Simulation summary

According to GFN1-xTB (tight binding), Ni₃RuSi₈ (Cmmm) has a V/N of 15.2 Å³ per atom.
According to HSE06 hybrid DFT, Ba3Mn2O8 (R-3m) (+1.5% uniaxial strain along [0001]) has a calculated band gap of 3.24 eV.
At the r2SCAN meta-GGA level, FeO₆Sr₂Ta (P4/mmm) (uniaxially strained by -1.6% along [100]) shows an electronic density of states near the Fermi level (within about 0.2 eV) of 0.150 states/eV per atom, a DOS spin polarization near EF of -68.56 %, a largest on-site spin moment of 3.998 μB, a strain energy of 3.581 meV per atom and a tension-positive uniaxial stress of -5.540 GPa.
According to LDA+SOC, Ni3Zn3Ge2 (Pmm2) has a calculated band gap of 0.00 eV.
According to MACE-MPA-0 (machine-learned potential), CoZrP2 (P4/nmm) (+2% uniaxial strain along [001]) has a min. optical phonon freq. at Γ (imag. as negative) of 84.38 cm-1.
Experiment gives TiCu (amorphous) a density of 6.25 g/cm³. According to DFT (PBE), TiCu (P-6m2) has a lattice parameter a of 2.702 Å, a cell parameter along the c axis of 4.565 Å, a ρ of 6.412 g cm⁻³, a mean NN distance of 2.702 Å and a shortest Cu–X distance (X any atom) of 2.702 Å.
At the DFT (PBEsol) level, GeNi₃PdSi₃ (Pm) shows a V/N of 12.9 Å³ per atom.
At the PBE0@PBE level, Al₃Ga₂InN₆ (P3m1) (uniaxially strained by -1% along [0001]) shows a calculated band gap of 3.14 eV.
Experimentally, unstrained InSe (P63/mmc) has a band gap of 1.27 eV (300 K, optical absorption). According to HSE06@PBE, β-indium monoselenide (under biaxial strain of -4.5% in the (0001) plane) has a calculated minimum vertical band gap of 1.813 eV.
According to TPSS, GeTa3C3Sn (R3m) (remark: doubtful: it includes the strain energy of another functional's geometry) has a heat of formation of 0.37 eV atom⁻¹.
At the PET-OMAD-S (machine-learned potential) level, ordered Mg₀.₁₂₅Zn₀.₈₇₅O (C2/m) (under biaxial strain of +0.5% in the (001) plane) shows a strain energy of 0.380 meV per atom and a ⟨σ∥⟩ (tension positive) of 1.263 GPa.
At the DFT-LDA level, B₂C₃O₃Zn₆ (Pmm2) shows a V/N of 11.0 Å³ per atom.
According to revPBE, SrAg2Zn2 (I4/mmm) (remark: doubtful: it relaxed to a cell whose proportions differ from the given one's by over 8%) has a V/N of 23.2 Å³ per atom.
According to vdW-DF, O₅TiW (Amm2) (under biaxial strain of -1.2% in the (010) plane) has an electronic density of states near the Fermi level (within about 0.2 eV) of 0.081 states/eV per atom.
At the DFT (PBE) level, GeNiPtSi (Pm) shows a V/N of 14.5 Å³ per atom.
Experimentally, unstrained Zr0.5Ti0.5O2 (orthorhombic, Pbcn) has a density of 5.15 g/cm³ (theoretical density from unit cell). At the DFT (PBEsol) level, ordered Zr₀.₅Ti₀.₅O₂ (I4̄m2) (under biaxial strain of +2% in the (001) plane) shows a lattice parameter a of 3.965 Å, a cell parameter along the c axis of 9.890 Å, a ρ of 4.338 g cm⁻³, a mean NN distance of 1.986 Å, a minimum first-shell distance around Ti of 1.950 Å and a distance from Ti to its farthest first-shell neighbor of 2.009 Å.
At the vdW-DF2 level, CuLiS₂ (Pnnm) (under biaxial strain of -1.5% in the (010) plane) shows a strain energy of 1.980 meV per atom and a ⟨σ∥⟩ (tension positive) of -1.163 GPa.
According to DFT (PBEsol), Ba₃HfO₉Ti₂ (P4/mmm) (remark: without LO-TO splitting) has a top zone-centre optical mode of 704 cm-1.
According to SevenNet-0+D3(BJ) (machine-learned potential), As₅Bi₃O₁₂ (P1) has a bulk modulus B0 of 21 GPa.
At the DFT (PBE) level, GeNbCSn (P3m1) shows an electronic density of states near the Fermi level (within about 0.2 eV) of 0.667 states/eV per atom and an average vF of 3.764 10⁵ m/s.
At the DFT (PBEsol) level, KAgBr2 (P-3m1) (at 3 GPa) shows a V/N of 25.8 Å³ per atom.
According to DFT (PBE), Cs₂GeI₆ (Fm3̄m) (uniaxially strained by -3.6% along [110]) (remark: without LO-TO splitting) has a top zone-centre optical mode of 159 cm-1.
According to DFT (PBE), BeCrS₇Sm₃ (P6₃) has a heat of formation of -1.89 eV atom⁻¹.
According to DFT (PBE), Si₄WZr (F222) (cell parameters taken from TiWSi₄) has a mean NN distance of 2.513 Å and a ⟨dNN⟩ (Zr site, 14-fold coordination) of 2.823 Å.
Experimentally, SrHfO3 (Pnma) has a Young's modulus of 219.8 GPa (polycrystal). Experimentally, SrHfO3 (orthorhombic perovskite, Pnma) has a shear modulus of 87.9 GPa (ceramic, 298 K, 91% dense, ultrasonic pulse-echo). At the WC level, cubic SrHfO3 (Pm-3m) shows a Hill-averaged shear modulus GH of 102.8 GPa, a VRH Young's modulus of 257.1 GPa, an elastic constant C11 of 367.2 GPa, an elastic constant C12 of 74.52 GPa and an elastic constant C44 of 80.87 GPa.
According to MACE-MPA-0 (machine-learned potential), TiTaCo3Al3 (R-3m) has a Hill-averaged shear modulus GH of 62.84 GPa, a VRH Young's modulus of 163.9 GPa, an elastic constant C11 of 252.8 GPa, an elastic constant C12 of 91.80 GPa, an elastic constant C13 of 77.00 GPa and an elastic constant C33 of 258.4 GPa.
According to DFT (PBE), C₂InV (R3m) (under biaxial strain of +3% in the (112̄0) plane) has a V/N of 14.7 Å³ per atom.
According to DFT (PBEsol), Mg2Zn2STe3 (Pm) (+0.8% biaxial strain in the (001) plane) has a V/N of 28.2 Å³ per atom.
According to DFT (PBE), Cs4TiSnCl12 (P4/mmm) (remark: doubtful) has a directionally averaged hole effective mass (harmonic mean) of 3.113 m_0.
At the SevenNet-l3i5+D3(BJ) (machine-learned potential) level, Hf₃S₈Sn (P3̄m1) (under biaxial strain of +2% in the (0001) plane) shows a strain energy of 8.429 meV per atom and a ⟨σ∥⟩ (tension positive) of 3.010 GPa.
According to DFT-LDA, a 2D sheet of GeHgS₂ (cell parameters taken from HgGeSe₂) (remark: doubtful) has a CBM depth below vacuum of 5.58 eV.
At the DFT (PBEsol) level, AgLaO₆Ti₂ (P4/mmm) shows a V/N of 11.6 Å³ per atom.